Simulation summary

| Crystal | Space group | System | Method | Remark | Result | measured |
|---|---|---|---|---|---|---|
| tetragonal Zr2As (zirconium arsenide) | I4/mmm | - | HSE06 | - | V/N 19.5 Å3/atom | - |
| hexagonal Ti2W3N5 (titanium tungsten nitride) | P-6m2 | - | MS-PBEl | - | theoretical band gap 0.00 eV | - |
| orthorhombic PdSb2 (palladium antimonide) | Pnnm | -1.2% axial strain in the [010] direction | HSE06 | without LO-TO splitting | top zone-centre optical mode 216 cm-1 | - |
| monoclinic Mg4O3F2 | C2/m | - | PET-OMAD-S (machine-learned potential) | - | isotropic shear modulus μ (Hill approximation) 75.71 GPa; Hill-averaged Young's modulus 186.2 GPa; ν (Hill average) 0.230; polycrystalline P-wave velocity 8.157 km/s; polycrystalline transverse sound velocity 4.832 km/s; elastic-constant Debye temperature T_D 729.4 K | - |
| Rb2PdAgF6 | Fm-3m | - | PBEsol | doubtful: a missing or small moment may come from starting with too little spin, or none | density of states within about 0.2 eV of the Fermi energy 0.373 states/eV per atom | - |
| orthorhombic Al3NP2 | Imm2 | - | r2SCAN | without LO-TO splitting | top zone-centre optical mode 669 cm-1 | - |
| Hf2WAu | P4/mmm | - | PET-OMat-S (machine-learned potential) | without LO-TO splitting | top zone-centre optical mode 161 cm-1 | - |
| Ti6In2C | P4/mmm | - | PBEsol | - | V/N 15.9 Å3/atom | - |
| L11 CuNi | - | - | HSE06 | - | density of states within about 0.2 eV of the Fermi energy 0.150 states/eV per atom; spin polarization near the Fermi level 43.93 %; maximum local spin moment 1.143 μB | - |
| orthorhombic ordered PtSe0.5S0.5 | Fmmm | under uniaxial strain of -2.25% in the [100] direction, other dimensions fixed | LDA | - | E(ε) − E(0) 6.450 meV per atom; uniaxial stress σ (positive in tension) -4.508 GPa | - |
| rhombohedral KClF2 | R-3m | - | r²SCAN+D4 | - | m_e* 1.35 m₀ | - |
| Ca4NPTe | Cmcm | - | PET-OMAD-S (machine-learned potential) | - | isotropic shear modulus μ (Hill approximation) 36.36 GPa; Hill-averaged Young's modulus 88.98 GPa; ν (Hill average) 0.224; polycrystalline P-wave velocity 5.508 km/s; polycrystalline transverse sound velocity 3.286 km/s; elastic-constant Debye temperature T_D 378.3 K | - |
| orthorhombic Cl3F | Cmc21 | - | r2SCAN | - | theoretical band gap 3.03 eV | - |
| monoclinic AgP2 (silver phosphide) | P21/c | - | evGW0@r²SCAN | - | theoretical band gap 1.10 eV | - |
| La2AgAuIn2Ga4 | C2 | - | r2SCAN | - | V/N 22.2 Å3/atom | - |
| monoclinic Ba2BiNbO6 (barium bismuth niobium oxide) | C2/m | under uniaxial strain of +1.6% in the [001] direction, other dimensions fixed | revM06 | - | theoretical band gap 4.94 eV | Ba2BiNbO6 (double perovskite, R-3): band gap = 2.8 eV (film, 300 K, UV-vis-NIR absorption) |